Computed values

## Au2Hf (space group I4/mmm)
PBEsol results
lattice constant a: 3.520 Å
lattice constant c: 8.651 Å
density: 17.74 g/cm³
mean distance to the nearest neighbour: 2.870 Å
shortest distance from Hf to its first shell of neighbours: 2.875 Å
longest distance from Hf to its first shell of neighbours: 2.881 Å
measured: a = 3.527, c = 8.663 Å (MoSi2 type)

## HfSTe (space group P3m1), -2% axial strain in the [11-20] direction
LDA results
density of states within about 0.2 eV of the Fermi level: 0.268 states/eV per atom
mean Fermi velocity: 4.264 10⁵ m/s

## TiSnBa2O6 (space group P4/mmm)
revPBE results
computed band gap: 1.48 eV

## Cr2YLaO6 (space group R3), +2% axial strain in the [0001] direction
HSE03 results
computed smallest direct gap: 4.167 eV
largest spin moment on one atom: 2.808 μB

## triiron aluminide (space group Fm-3m), lattice fixed to that of Fe3Ga
LDA results
net moment: 1.49 μB per atom
measured: unstrained Fe3Al (Fm-3m): saturation moment per atom 1.3 μB

## wurtzite GaN (space group P63mc), +1% biaxial strain in the (0001) plane, other dimensions held
PBEsol results
remark: without LO-TO splitting
top optical phonon: 663 cm⁻¹
measured: unstrained GaN (P63mc): highest zone-centre phonon 692 cm⁻¹ (300 K, inelastic x-ray scattering)

## InGaAlP3 (space group Imm2)
GFN1-xTB (tight binding) results
remark: without LO-TO splitting
top optical phonon: 380 cm⁻¹

## orthorhombic nickel monogermanide
PBEsol results
energy of formation: -0.38 eV per atom

## SnSrS3 (space group Pnma), +3% axial strain in the [100] direction
PBE results
computed smallest direct gap: 1.069 eV

## HfTiSi4 (space group F222)
PET-OMat-S (machine-learned potential) results
volume: 15.3 Å³ per atom

## NbNO (space group I41md)
PBE0@PBE results
computed band gap: 3.03 eV
measured: NbNO (P21/c): band gap 2.1 eV (film)

## ZnHgS2 (space group P2), +2.4% axial strain in the [001] direction
HSE06@PBE results
computed smallest direct gap: 1.354 eV

## TaHfPb2O6 (space group P4/mmm), biaxial ε∥ = +1%, (001) plane
LDA results
density of states within about 0.2 eV of the Fermi level: 0.334 states/eV per atom

## Al3PAsSb (space group P3m1)
rSCAN results
computed band gap: 0.80 eV

## CsCl-type RhMg
r2SCAN results
remark: doubtful
density of states within about 0.2 eV of the Fermi level: 0.502 states/eV per atom

## CaNa2NI (space group P4/mmm)
PBE results
lattice constant a: 4.963 Å
lattice constant c: 4.737 Å
density: 3.231 g/cm³
mean distance to the nearest neighbour: 2.626 Å
shortest distance from I to its first shell of neighbours: 3.430 Å
longest distance from I to its first shell of neighbours: 3.509 Å

## VCrAs2 (space group P-3m1)
PBEsol results
net moment: 0.78 μB per atom

## elemental iron (space group Im-3m)
LDA results
bulk modulus: 255 GPa
measured: bulk modulus 168 GPa

## HfSn2SiO8 (space group Cmm2)
PBEsol results
mean electron mass: 0.31 electron masses

## MoW2Nb2 (space group Cm), biaxial ε∥ = +3%, (001) plane
PBEsol results
density of states within about 0.2 eV of the Fermi level: 0.539 states/eV per atom
energy relative to the unstrained cell: 33.60 meV/atom
mean in-plane stress, positive in tension: 10.95 GPa

## alpha-Si3N4 (space group P31c), +0.8% biaxial strain in the (0001) plane
vdW-DF-cx results
mean electron mass: 0.68 electron masses
measured: Si3N4 (amorphous): electron mass 0.5 m_e (film, approximate value)

## bismuth orthoniobate (space group I-4m2), external pressure of 20 GPa
r2SCAN results
computed band gap: 0.62 eV
measured: BiNbO4 (phase not stated) at ambient pressure: band gap 2.6 eV

## Ge2ZrO6 (space group Immm)
HSE06@PBE results
computed band gap: 1.82 eV

## AlGa2Sb3 (space group I-4m2)
PBE0@PBE results
computed band gap: 1.57 eV